Computed values

| formula | space group | case | experimental value | functional | remark | result |
|---|---|---|---|---|---|---|
| La₃ScO₆ | No. 206 | - | - | NEVPT2 | - | energy of Cr³⁺'s ⁴T2 band 1.645 eV; energy of Cr³⁺'s ⁴T1(F) band 2.58 eV |
| zinc-blende AlP | F-43m | - | - | r²SCAN+rVV10, averaged at 300 K | - | mean hole mass 0.59 mₑ |
| Ag₂CdSiO₄ | No. 82 | - | - | r2SCAN | - | theoretical band gap 0.2 eV |
| Ca3FeAlSi3O12 | Ia-3 | - | - | r²SCAN+U | - | shear modulus 98 GPa; Young's modulus 244 GPa |
| scheelite-type SrMoO4 | I41/a | - | - | r2SCAN | - | depth of the self-trapped hole's level 1.79 eV; hole self-trapping energy 0.53 eV |
| K₂Zn₃Se₄ | No. 72 | - | K2Zn3Se4 (P2/c): band gap 3.0 eV (powder, diffuse reflectance) | HSE06 | - | theoretical band gap 3.0 eV |
| Sc₂GeTe₄ | No. 12 | V_Ge⁰ defect, Ge-rich | - | r²SCAN+rVV10 | - | formation energy 0.1 eV |
| Mg₂CdZnO₄(110) | No. 121 | - | - | r2SCAN | - | surface energy 1.3 J/m² |
| In₃₁MoTe₁₆Se₃₂(001) | No. 8 | - | - | r²SCAN+rVV10 | may be polar | surface energy 0.5 J/m² |
| K₂TeCl₄ | No. 139 | Sb_Te defect | - | the study of a defect (r²SCAN+rVV10, against HSE06's band edges) | - | defect's formation energy in mid-gap, under the growth that favours it 1.11 eV |
| TlAlTe₂ | No. 140 | - | - | r²SCAN+rVV10 | - | formation energy -0.6 eV per atom |
| Nb | Pm-3n | (211) surface | Nb (Im-3m): work function 4.45 eV ((211) face) | r²SCAN+rVV10 | - | work function 4.0 eV |
| orthorhombic platinum silicide | No. 62 | - | formation enthalpy -120 kJ/mol, or -0.62 eV/atom (298.15 K) | r2SCAN | - | formation energy -0.7 eV per atom |
| Zn₁₅SnGe₁₆As₈P₂₄ | No. 1 | no spin | - | r²SCANh | - | formation energy -0.2 eV per atom |
| double perovskite Ba2YSbO6 | Fm-3m | - | - | r2SCAN | - | volume 15 Å³ per atom |
| Sr2SiTe2S2 | P21/m | - | - | a learned potential, on slabs that it relaxed and DFT didn't | - | mean surface energy of the equilibrium shape, from slabs that a learned potential relaxed and DFT didn't 0.40 J/m²; share of the equilibrium shape on its main form of face, from slabs that a learned potential relaxed and DFT didn't 36 %; flatness of the equilibrium shape, from slabs that a learned potential relaxed and DFT didn't 1.3; elongation of the equilibrium shape, from slabs that a learned potential relaxed and DFT didn't 1.02; sphericity of the equilibrium shape, from slabs that a learned potential relaxed and DFT didn't 0.86 |
| Pd₂In | No. 62 | - | formation enthalpy -181.2 kJ/mol, or -0.6261 eV/atom (powder, 320 K, liquid-tin solution calorimetry) | PBEsol | - | formation energy -0.5 eV per atom |
| Magnéli phase Ti₈O₁₅ | - | - | - | r²SCAN+U | - | density 4.23 g/cm³; energy above competing phases 5 meV/atom |
| Sr₇Al₁₂ZrO₂₄Se₂ | No. 8 | - | - | r2SCAN | - | magnetic moment 0.0 μB per atom |
| CaAu₂Si(110) | No. 14 | - | - | r2SCAN | - | surface energy 0.8 J/m² |
| Y16Zn7PdS32 | P-43m | (100) surface | - | r2SCAN | - | surface energy 0.6 J/m² |
| Nb₄Ni₅Sn₅(312) | No. 82 | no spin | - | r2SCAN | may be polar | surface energy 2.0 J/m² |
| PtTe2 | P-3m1 | - | volume 24.43 Å³/atom (diffraction) | optB88-vdW | - | volume 26 Å³ per atom |
| germanium(IV) sulfide | No. 15 | - | - | r²SCAN+rVV10 | - | binding energy of a hydrogen-like donor 135.8 meV; orbital radius of a hydrogen-like donor 6.2 Å; static permittivity that screens a point charge 8.6 |
| Mg₂Cd₂Te₃S | No. 5 | - | - | r²SCAN+rVV10 | - | density 4.60 g/cm³; energy above competing phases 77 meV/atom; cohesive energy 2.97 eV/atom |
| ZnMn₄S₈ | No. 166 | - | - | r2SCAN | - | energy of the cheapest swap of two unlike atoms -0.03 eV |
| Cs2AgNbSe4 | Fddd | - | - | r²SCAN+rVV10 | - | density 4.71 g/cm³; energy above competing phases -24 meV/atom; cohesive energy 3.91 eV/atom |
| Ba₂InO | No. 63 | - | - | r²SCAN+rVV10 | - | volume 29 Å³ per atom |
| Ga2Al3O8 | C2/m | - | - | r2SCAN | - | formation energy -2.6 eV per atom |
| Hf13Ti26C26N | P-3 | no spin | - | r2SCAN | - | formation energy -0.9 eV per atom |
| ordered Cd₀.₂Zn₀.₈S | No. 82 | start: r²SCAN | Cd0.2Zn0.8S (alloy, F-43m): band gap 3.25 eV (film, 190 nm, optical absorption) | G0W0 from r²SCAN | - | least direct gap by G0W0 from r2SCAN 3.33 eV; excess of the least direct gap over the band gap by G0W0 from r2SCAN 0.00 eV |
| LuThNi₁₀ | No. 47 | - | - | r2SCAN | - | formation energy -0.3 eV per atom |